First-principles data

Within r²SCAN, Lu₂ZrO₅ (#63) is found to have an average volume per atom of 15 A^3/atom.
SnGe₆S₅Te₂ (#44) was studied in PET-OMat-S (machine-learned potential), where its average volume per atom equals 24 A^3/atom.
Ru2AlSi (P4/mmm) was studied in GGA-PBEsol, where its average volume per atom equals 13 A^3/atom.
Mg₂Pd₁₀Al₃Ga (#38) was studied in r²SCAN, where its average volume per atom equals 15 A^3/atom.
Fe₅Ga (#12) was studied in r²SCAN, where its average volume per atom equals 12 A^3/atom.
Within HSE, Rh4As4Te3Se (R3) is found to have an average volume per atom of 19 A^3/atom.
m-HfO₂ was studied in HSE, where its average volume per atom equals 12 A^3/atom. Experiment gives HfO2 (P21/c) a volume of 11.53 Å³/atom (diffraction).
NaCa₂NTe (#12) was studied in PET-OMAD-S+D3(BJ) (machine-learned potential), where its average volume per atom equals 21 A^3/atom.
BaTiO3 (P21/m) was studied in rigid-ion Morse (force field), where its average volume per atom equals 20 A^3/atom. In experiments on BaTiO3 (R3m), the volume is 12.84 Å³/atom (diffraction).
Within SevenNet-0 (machine-learned potential), LaAlGe2 (P-3m1) is found to have an average volume per atom of 23 A^3/atom.
Within r2SCAN+D3(BJ)-ATM+SOC, La₂Cu₂Al₃Ga₃ (#5) is found to have an average volume per atom of 19 A^3/atom.
Within GGA-PBEsol, Ta₂WGe₆ (#21) is found to have an average volume per atom of 16 A^3/atom.